Simulation summary

At the DFT (r2SCAN) level, CsKCu4F12 (I-4m2) shows a calculated energy gap of 0.15 eV.
At the hybrid DFT (HSE06) level, Ba2BiSbO6 (R-3) shows a calculated energy gap of 2.87 eV.
At the r2SCAN+rVV10 level, ZrNO4 (P-1) shows a calculated energy gap of 1.93 eV.
At the hybrid DFT (HSE06) level, post-perovskite MgGeO3 (Cmcm) shows a calculated energy gap of 4.73 eV. When MgGeO3 (Pbca) is measured, the optical gap is 5.68 eV (polycrystal, 295 K, diffuse reflectance).
According to DFT (r2SCAN), CuSc2S4 (Fd-3m) has a calculated energy gap of 0.00 eV.
According to hybrid DFT (HSE06), Li2AgSiO4 (I-42m) has a calculated energy gap of 1.50 eV.
At the DFT (r2SCAN) level, Sr3Y2Si3 (Pnma) shows a calculated energy gap of 0.00 eV.
At the r2SCAN+rVV10 level, ScTeI7 (P-1) shows a calculated energy gap of 1.71 eV.